{"compound": "Sr3GaO", "space_group": "Pm-3m, cubic", "method": "SevenNet-l3i5 (machine-learned potential)", "shear modulus (Hill average) [GPa]": 20.27, "Young's modulus (Hill average) [GPa]": 50.83, "elastic constant C11 [GPa]": 63.18, "elastic constant C12 [GPa]": 20.00, "elastic constant C44 [GPa]": 19.44, "Poisson's ratio (Hill average)": 0.254}
{"compound": "Mg2LaBiO6", "space_group": "R-3, rhombohedral", "method": "HISS", "bulk modulus [GPa]": 147}
{"compound": "orthorhombic BaSi2", "system": "-3% strain along the [010] axis, no transverse cell relaxation", "method": "r2SCAN", "mean distance to the nearest neighbour [Å]": 2.711, "shortest distance from Ba to its first shell of neighbours [Å]": 3.371, "longest distance from Ba to its first shell of neighbours [Å]": 3.908}
{"compound": "AgAlTe2", "space_group": "I-42d, tetragonal", "system": "under an applied pressure of 8 GPa", "method": "r2SCAN", "calculated band gap [eV]": 1.91, "lab value": "AgAlTe2 (chalcopyrite, I-42d) at ambient pressure: band gap = 2.27 eV (direct)"}
{"compound": "rock-salt ZnO", "space_group": "Fm-3m", "system": "+1.5% uniaxial strain along [001]", "method": "PBEsol", "volume [Å³ per atom]": 9.8, "lab value": "unstrained ZnO (P63mc): volume = 11.90 Å³/atom (293 K, diffraction)"}
{"compound": "hexagonal WN", "space_group": "P-6m2, hexagonal", "system": "biaxially strained by +2% in the (10-10) plane", "method": "PBEsol", "remark": "without LO-TO splitting", "highest zone-center phonon frequency [cm⁻¹]": 452}
{"compound": "TaNi6Zn", "space_group": "P-6m2", "method": "r2SCAN+rVV10", "density of states within about 0.2 eV of the Fermi level [states/eV per atom]": 0.665}
{"compound": "RhSn2", "space_group": "Fm-3m, cubic", "method": "PET-OMAD-S (machine-learned potential)", "volume [Å³ per atom]": 21.0, "lab value": "RhSn2 (I4/mcm): volume = 19.25 Å³/atom (diffraction)"}
{"compound": "KZnP", "space_group": "P6_3/mmc, hexagonal", "method": "TM", "volume [Å³ per atom]": 23.5, "lab value": "volume = 24.48 Å³/atom (diffraction)"}
{"compound": "ordered Mg2Sn0.5Si0.5O4", "space_group": "I-4, tetragonal", "method": "PBEsol", "formation energy [eV per atom]": -2.47}
{"compound": "Mn2RhIn", "space_group": "F-43m, cubic", "system": "with the lattice vectors of Mn2CoIn", "method": "r2SCAN", "calculated band gap [eV]": 0.00}
{"compound": "CsHS3", "space_group": "P2_1, monoclinic", "method": "HSE06", "remark": "without LO-TO splitting", "highest zone-center phonon frequency [cm⁻¹]": 2197}
{"compound": "Ag4SnIn", "space_group": "P4/mmm, tetragonal", "method": "AM05", "formation energy [eV per atom]": -0.03}
{"compound": "Mg3CdZn2O6", "space_group": "P3m1, trigonal", "method": "r2SCAN", "remark": "doubtful: two programs disagree under PBEsol", "lattice thermal conductivity along the c axis at 300 K [W/(m K)]": 3.907}
{"compound": "Ag5Sn", "space_group": "R32", "method": "HSE03", "density of states within about 0.2 eV of the Fermi level [states/eV per atom]": 0.255}
{"compound": "HgF", "space_group": "I4/mmm, tetragonal", "system": "under an applied pressure of 4 GPa", "method": "rVV10", "lowest optical phonon at the zone centre (negative if imaginary) [cm⁻¹]": 44.21}
{"compound": "Cs2MoOF5", "space_group": "I4mm, tetragonal", "system": "biaxially strained by -2.4% in the (001) plane", "method": "mBJ", "largest spin moment on one atom [μB]": 0.936}
{"compound": "Tl2MnCl5Br", "space_group": "I4mm", "system": "on the lattice of Cs2MnCl5Br", "method": "PBEsol", "net magnetic moment [μB per atom]": 0.33}
{"compound": "Nb5AlC2", "space_group": "P-6m2, hexagonal", "method": "PBEsol", "volume [Å³ per atom]": 14.6}
{"compound": "Li2ZnGeS4", "space_group": "I-42m, tetragonal", "method": "PBEsol", "remark": "doubtful", "hole mass (harmonic mean over directions) [m_e]": 1.310}
{"compound": "stannite BeCu2SnS4", "method": "HSE06", "volume [Å³ per atom]": 18.5}
{"compound": "TaRu2Ag", "space_group": "I-4m2, tetragonal", "method": "PBEsol", "resistivity times mean free path, ρλ (mean over directions) [10⁻¹⁶ Ω m²]": 9.683, "resistivity times mean free path, ρλ (in the basal plane) [10⁻¹⁶ Ω m²]": 8.628, "resistivity times mean free path, ρλ (along c) [10⁻¹⁶ Ω m²]": 12.82, "Poisson's ratio (Hill average)": 0.328}
{"compound": "Na3SbTe3", "space_group": "R3m, rhombohedral", "method": "MACE-MPA-0 (machine-learned potential)", "remark": "doubtful: it relaxed to a cell whose proportions differ from the given one's by over 8%; without LO-TO splitting", "highest zone-center phonon frequency [cm⁻¹]": 170}
{"compound": "NaBiSSe", "space_group": "R3m", "method": "PET-OMAD-S (machine-learned potential)", "remark": "without LO-TO splitting", "highest zone-center phonon frequency [cm⁻¹]": 221}
{"compound": "AgSn5", "space_group": "Cmmm, orthorhombic", "method": "HSE06", "remark": "doubtful: it relaxed to a cell whose proportions differ from the given one's by over 8%", "calculated band gap [eV]": 0.00}
{"compound": "Cs2NaAsBr5Cl", "space_group": "I4mm, tetragonal", "method": "HSE06", "formation energy [eV per atom]": -1.40}
{"compound": "ordered NaIn0.5Ga0.5H2", "space_group": "Amm2, orthorhombic", "system": "+2.4% strain along the [001] axis, no transverse cell relaxation", "method": "PBEsol", "remark": "without LO-TO splitting", "highest zone-center phonon frequency [cm⁻¹]": 1608}
{"compound": "SrTiIrIn", "space_group": "F-43m, cubic", "method": "N12", "remark": "doubtful: the cell is unstable against strain in DFT", "shear modulus (Hill average) [GPa]": 15.12, "Young's modulus (Hill average) [GPa]": 43.26, "elastic constant C11 [GPa]": 141.7, "elastic constant C12 [GPa]": 85.90, "elastic constant C44 [GPa]": 9.77, "Poisson's ratio (Hill average)": 0.431}
{"compound": "ordered In0.25Ga0.5Al0.25P", "space_group": "P-4m2, tetragonal", "system": "biaxially strained by +1% in the (001) plane", "method": "r2SCAN", "volume [Å³ per atom]": 21.8}
{"compound": "ordered MoS0.5Se1.25Te0.25", "space_group": "P3m1, trigonal", "method": "LDA", "calculated band gap [eV]": 0.00}
{"compound": "LuHfGe4", "space_group": "Pm", "method": "PET-OMAD-S (machine-learned potential)", "formation energy [eV per atom]": -0.62}
{"compound": "MgGeZn2O4", "space_group": "Pmm2, orthorhombic", "system": "with the lattice vectors of MgSnZn2O4", "method": "HSE06", "calculated band gap [eV]": 2.54}